In3V4 (P6/mmm), constrained to the Ti4In3 lattice by PBEsol (remark: doubtful: the pseudopotential, basis or grid may have caused an error) => mean nearest-neighbour distance 2.537 Å
Br6KPb2Tl (R3), constrained to the KTlSn2Br6 lattice by PBEsol (remark: without LO-TO splitting) => highest-frequency Γ mode without LO–TO splitting 153 cm⁻¹
PbLa2SnO6 (R3) by MACE-MPA-0+D3(BJ) (machine-learned potential) => lowest ω_opt(Γ) (< 0 if imaginary) 84.73 cm⁻¹
CsK3Au2Bi2 (Pm) by r2SCAN (remark: doubtful) => mean high-frequency relative permittivity 7.697, zero-frequency electronic refractive index (directional average) 2.774
AgAl4Cu2Ir (P3m1) by PET-OMat-S (machine-learned potential) => atomic volume 15 Å³/atom
SrMg2P2 (P-3m1), +2.4% uniaxial strain along [0001] by PET-MAD-S 1.6+D3(BJ) (machine-learned potential) => directionally averaged lattice thermal conductivity κ_L at 300 K 6.881 W/mK, lattice thermal conductivity perpendicular to the c axis at 300 K 7.442 W/mK, κ_ph ∥ c at 300 K 5.758 W/mK, κ_l,avg (300 K, no isotope scattering) 6.984 W/mK
Cl3Sn (C2/m), at 6 GPa by HSEsol (remark: doubtful: the cells may differ in a second way, such as a distortion that only some of them made, so their differences needn't come from the stated change) => theoretical E_g (direct) 2.685 eV
IrTa2Ti3 (R-3m) by PBEsol => atomic volume 16 Å³/atom
Ca2IrPt3 (R-3m) by PET-OMat-S (machine-learned potential) => Hill-averaged shear modulus G_H 67.56 GPa, E_VRH 174.2 GPa, stiffness matrix element C11 233.8 GPa, stiffness matrix element C12 92.05 GPa, stiffness matrix element C13 83.83 GPa, stiffness matrix element C33 253.1 GPa
IrNiV (P63/mmc) by PBEsol => E_f -0.3 eV/atom
Na2CdSiS3Te (Cm) by HSE06 => theoretical E_g (direct) 2.628 eV
MgAuPtAl (F-43m), on the lattice of MgRhPtAl by r2SCAN => electronic DOS in a window of about ±0.2 eV centered on the Fermi energy 0.250 states/eV per atom, average v_F 12.59 10⁵ m/s, Drude ħω_p (rms average over x, y and z) 8.682 eV, orientation-averaged ρλ product 8.366 10⁻¹⁶ Ω m²
Co5IrTi2 (Amm2) by PBEsol (remark: without LO-TO splitting) => highest-frequency Γ mode without LO–TO splitting 290 cm⁻¹
As3Ga2In2Sb (P3m1), (0001) in-plane biaxial strain of +1%, no out-of-plane cell relaxation by r2SCAN => lowest ω_opt(Γ) (< 0 if imaginary) 31.76 cm⁻¹
AsO8Sr3V (R3m) by r2SCAN (remark: doubtful: the cell and its end members may not have kept one structure) => E_mix (ref. Sr3V2O8 and Sr3As2O8, both R-3m) -0.174 meV/atom
Al5GaP6 (P-4m2), at 1 GPa by GW (G0W0 from HSE06) => theoretical E_g (direct) 2.459 eV
N4Sc2ZnZr (I-4) by HSE06 => lattice parameter a 4.841 Å, lattice constant c 9.612 Å, mass per unit volume 4.460 g/cm3, mean nearest-neighbour distance 2.079 Å
AgAlZr2 (P4/mmm) by HISS => atomic volume 19 Å³/atom
B3 beryllium telluride by PBEsol (remark: without LO-TO splitting) => highest-frequency Γ mode without LO–TO splitting 472 cm⁻¹ [experiment: BeTe (F-43m): highest zone-centre phonon = 461 cm⁻¹ (film, Raman scattering)]
ordered Mg0.75Cd0.25O (Cmmm) by PET-OMat-S (machine-learned potential) => Hill-averaged shear modulus G_H 84.41 GPa, E_VRH 211.8 GPa, VRH Poisson's ratio 0.255, polycrystalline P-wave velocity 7.299 km/s, transverse wave speed c_T in a polycrystalline solid 4.188 km/s, elastic Debye temperature θ_D 627.5 K
CrCu3Se4 (P-43m) by optB88-vdW => magnetic moment 0.1 μB/atom
Mo3TaV4 (P4/mmm) by PBEsol (remark: without LO-TO splitting) => highest-frequency Γ mode without LO–TO splitting 300 cm⁻¹
Co5NiPt3 (P31m) by EAM (force field) => Hill-averaged shear modulus G_H 57.83 GPa, E_VRH 157.6 GPa, max. Γ phonon freq. (computed cell) 276.9 cm⁻¹, E_mix (ref. Ni2Pt and Co2Pt, both P-3m1) 0.740 meV/atom, VRH Poisson's ratio 0.363, polycrystalline P-wave velocity 4.370 km/s
MoNb2TaV2 (Cmmm) by MACE-MPA-0 (machine-learned potential) => bulk modulus K 198 GPa